Simulation summary

PtNi3Si4 (P21) by DFT-PBE -> N(E) within ~0.4 eV of E_F 0.296 states/eV per atom
Li (Fm-3m) by DFT-PBE -> N(E) within ~0.4 eV of E_F 0.474 states/eV per atom
Li13Ge5 (P-3m1, no. 164) by DFT-PBE -> N(E) within ~0.4 eV of E_F 0.163 states/eV per atom
RuFe2Pd (P4/mmm, no. 123), (001)-plane biaxial strain: -1.6% by DFT-PBE (remark: doubtful) -> N(E) within ~0.4 eV of E_F 1.242 states/eV per atom, maximum site-projected spin moment 2.969 Bohr magnetons, E_strain 3.910 meV per atom, average in-plane stress (tensile positive) -2.433 GPa
WMoN2 (P3m1, no. 156), (0001)-plane biaxial strain: -2% by DFT-PBE -> N(E) within ~0.4 eV of E_F 0.413 states/eV per atom, E_strain 16.66 meV per atom, average in-plane stress (tensile positive) -13.76 GPa
Ga5AlN5P (P3m1, no. 156) by DFT (LDA) -> N(E) within ~0.4 eV of E_F 0.053 states/eV per atom
RuMo2Pd (P4/mmm, no. 123), same cell size and shape as RuFe2Pd by DFT-PBEsol -> N(E) within ~0.4 eV of E_F 1.287 states/eV per atom
Ti3Fe6Sn2C (P-3m1, no. 164) by revPBE -> N(E) within ~0.4 eV of E_F 0.589 states/eV per atom
ZrTi6PtSi8 (Pm, no. 6) by rSCAN -> N(E) within ~0.4 eV of E_F 0.486 states/eV per atom
TaTiO4 (P-42_1m, no. 113) by DFT (LDA) (remark: doubtful) -> N(E) within ~0.4 eV of E_F 0.528 states/eV per atom, spin polarisation of the electronic states near the Fermi level 16.27 %
K4CrPtF12 (R-3m, no. 166) by DFT-r2SCAN (remark: doubtful) -> N(E) within ~0.4 eV of E_F 0.219 states/eV per atom, spin polarisation of the electronic states near the Fermi level 85.07 %
Ta2Re2S5Te3 (Cm, no. 8) by PBE+D3(BJ) -> N(E) within ~0.4 eV of E_F 0.220 states/eV per atom
HfTa2Nb3C6 (Cm, no. 8), (100)-plane biaxial strain: -1.5% by DFT-PBEsol -> N(E) within ~0.4 eV of E_F 0.316 states/eV per atom, E_strain 10.10 meV per atom, average in-plane stress (tensile positive) -9.761 GPa
La7Co3 (P6_3mc, no. 186), same cell size and shape as La7Pd3 by DFT-PBE -> N(E) within ~0.4 eV of E_F 1.292 states/eV per atom
W2MoVS8 (Pmm2, no. 25), [001] axis strained uniaxially by +2% by r2SCAN+rVV10 -> N(E) within ~0.4 eV of E_F 0.226 states/eV per atom
TiTaC (Imma, no. 74), (001)-plane biaxial strain: +1.5% by AM05 (remark: doubtful: the average over energy may be far from the value at the Fermi level itself, and can even change the other way) -> N(E) within ~0.4 eV of E_F 0.606 states/eV per atom
Ta2NbCo9 (P4/mmm, no. 123) by DFT-PBE -> N(E) within ~0.4 eV of E_F 1.075 states/eV per atom
Ag2ZnSnH8 (P3m1, no. 156) by DFT-PBE -> N(E) within ~0.4 eV of E_F 0.103 states/eV per atom
FeCoTi4O8 (F-43m, no. 216) by DFT-PBE -> N(E) within ~0.4 eV of E_F 0.697 states/eV per atom, spin polarisation of the electronic states near the Fermi level -58.63 %, maximum site-projected spin moment 3.313 Bohr magnetons
ReWMo2O12 (I4mm), +1.2% uniaxial strain along [001] by DFT-PBEsol (remark: doubtful) -> N(E) within ~0.4 eV of E_F 0.141 states/eV per atom, E_strain 0.977 meV per atom
GeTaCSn (P3m1) by DFT-r2SCAN -> N(E) within ~0.4 eV of E_F 0.450 states/eV per atom
chromium mononitride (I4/mmm, no. 139) by DFT (LDA) -> N(E) within ~0.4 eV of E_F 0.820 states/eV per atom, maximum site-projected spin moment 2.269 Bohr magnetons [observed: CrN (orthorhombic antiferromagnetic, Pnma): ordered moment 2.36 μB (for Cr, neutron diffraction)]
TiVCo2Si2 (P2_1/m, no. 11) by DFT-r2SCAN -> N(E) within ~0.4 eV of E_F 0.703 states/eV per atom
HfVO4 (I4_1md, no. 109) by DFT-PBE -> N(E) within ~0.4 eV of E_F 0.369 states/eV per atom, spin polarisation of the electronic states near the Fermi level 97.62 %, Voigt–Reuss–Hill shear modulus 97.58 GPa, Young's modulus (Voigt–Reuss–Hill average) 252.4 GPa, stiffness matrix element C11 407.5 GPa, stiffness matrix element C12 31.39 GPa